Calculated properties

Compound; Symmetry; Functional; V/N [Å3/atom]; lab value
zinc-blende ZnSe; -; PET-MAD-S 1.6+D3(BJ) (machine-learned potential); 22.3; volume = 22.76 Å³/atom (diffraction)
monoclinic K3Lu3Se2S4; C2/m; PET-MAD-S 1.6 (machine-learned potential); 26.0; -